Computed values

Calculations on Ti₂VAl₂ (Amm2) with GGA-PBEsol yield a D(E) averaged from about 0.2 eV below to about 0.2 eV above EF of 0.909 states/eV per atom, a direction-averaged ωp of 3.194 eV and an orientationally averaged ρλ figure of merit of 13.19 10⁻¹⁶ Ω m².

With GGA-PBEsol, we obtain for RhGe₂ (Pnnm) an E_form of -0.3 eV per atom.

Calculations on RbSbTe₂ (R3̄m) with r²SCAN yield a calculated VBM–CBM gap of 0.9 eV.

Calculations on CuGeP2 (I-42d) (+2% biaxial strain in the (001) plane) with HSE12 yield a D(E) averaged from about 0.2 eV below to about 0.2 eV above EF of 0.365 states/eV per atom, a strain energy Es of 3.848 meV atom⁻¹ and a mean biaxial stress (tension positive) of 1.825 GPa.

Calculations on thortveitite-type In₂Si₂O₇ (-2% uniaxial strain along [001]) with optB86b-vdW yield a strain energy Es of 2.207 meV atom⁻¹ and an applied uniaxial stress (σ > 0 for tension) of -2.713 GPa.

With GGA-PBEsol, we obtain for Sr₃TiAl₂O₉ (P3̄m1) (-0.5% biaxial strain in the (0001) plane) (remark: without LO-TO splitting) a highest optical phonon frequency at Γ of 761 cm⁻¹.

Calculations on KRb₃Cl₄F₄ (Amm2) (+3.6% shear strain between [001] and [100]) with HSE yield a calculated VBM–CBM gap of 4.7 eV.

With GGA-PBEsol, we obtain for Ag₂SbAlTe₄ (I4̄) (remark: without LO-TO splitting) a highest optical phonon frequency at Γ of 285 cm⁻¹.

With HSE12s+SOC, we obtain for W₃TiC₂Si₂ (P3m1) a calculated VBM–CBM gap of 0.0 eV.

Calculations on epsilon-TaN (P6̄2m) (-1.6% biaxial strain in the (0001) plane) with PET-OMat-S (machine-learned potential) yield a mean atomic volume of 11 Å3/atom. Experiment gives unstrained TaN (P-62m) a volume of 11.34 Å³/atom (diffraction).

Calculations on CuNCO (Cmcm) with HLE17 yield a hole conductivity effective mass (directional harmonic mean) of 1.553 m_e.

With r²SCAN, we obtain for Sr₂CuPbTe₄ (P2/m) a density of 5.859 g/cm³, a nearest-neighbor distance averaged over all atoms of 3.039 Å, an a-axis lattice constant of 8.177 Å, a lattice parameter b of 4.356 Å, a unit-cell parameter c of 8.208 Å and a β (conventional cell) of 112.0 deg.